Calculated properties

monoclinic Y5Mo2O12 (space group C2/m)
functional: r²SCAN
formation energy per atom: -3.35 eV per atom

Ca2Pd3Ge (space group R-3m)
functional: r²SCAN+rVV10
formation energy per atom: -0.80 eV per atom

monoclinic CuCdGaS3 (space group Cm)
functional: HSE
formation energy per atom: -0.72 eV per atom

monoclinic Sr4Co3O10 (space group P21/c)
functional: r²SCAN
formation energy per atom: -2.15 eV per atom

monoclinic Y5SnTe5 (space group C2/m)
functional: r²SCAN+rVV10
formation energy per atom: -1.56 eV per atom

Ca7Ce8Re8AuH48 (space group R3m)
functional: r²SCAN
formation energy per atom: -0.56 eV per atom

tetragonal LaNiRuGe2 (space group P4/nmm)
functional: r²SCAN
formation energy per atom: -0.71 eV per atom

orthorhombic Sr3MnRuO7 (space group Cmcm)
functional: r²SCAN
formation energy per atom: -2.46 eV per atom

Ag2HgSe2 (space group C2/m)
functional: r²SCAN+rVV10
formation energy per atom: -0.15 eV per atom

full-Heusler Ni2ZrGa
functional: r²SCAN
formation energy per atom: -0.54 eV per atom

hexagonal zirconium mononitride (ZrN) (space group P63/mmc)
functional: r²SCAN
formation energy per atom: -1.81 eV per atom
experiment: ZrN (Fm-3m): formation enthalpy = -87 kcal/mol (298 K)

rhombohedral C60 polymer (carbon)
functional: r²SCAN+rVV10
formation energy per atom: 0.44 eV per atom
experiment: C (diamond, Fd-3m): formation enthalpy = 1.897 kJ/mol (298.15 K)

Sm6MoO12 (space group R-3)
functional: r²SCAN
formation energy per atom: -3.46 eV per atom

monoclinic CuV2Te4 (space group Pm)
functional: r²SCAN+rVV10
formation energy per atom: -0.42 eV per atom

B20 PdGa
functional: r²SCAN
formation energy per atom: -0.65 eV per atom
experiment: formation enthalpy = -143 kJ/mol (give or take 0.024, by high-temperature direct synthesis calorimetry)

PdAu2Te6 (space group P-31m)
functional: optB86b-vdW
formation energy per atom: -0.16 eV per atom

triclinic GaO(CH4N2)(CH4PO3N2)(CH5PO3N2)2(OH)2 (space group P1)
functional: r²SCAN+rVV10
formation energy per atom: -0.83 eV per atom

MgInGaTe4 (space group I-4)
functional: r²SCAN
formation energy per atom: -0.62 eV per atom

orthorhombic Pb31WSe32 (space group Fmm2)
functional: r²SCAN+rVV10
formation energy per atom: -0.61 eV per atom

tetragonal Nb2Mo (space group I4/mmm), spin-unpolarized
functional: r²SCAN
formation energy per atom: -0.10 eV per atom

monoclinic SrAs2O4 (space group C2/m)
functional: r²SCAN+rVV10
formation energy per atom: -1.95 eV per atom

orthorhombic Hf2HgN (space group Cmcm)
functional: LDA
formation energy per atom: -1.22 eV per atom

rhombohedral SrNiF6 (space group R-3m)
functional: r²SCAN+U
formation energy per atom: -2.65 eV per atom

triclinic KCu7S4 (space group P1)
functional: r²SCAN
formation energy per atom: -0.38 eV per atom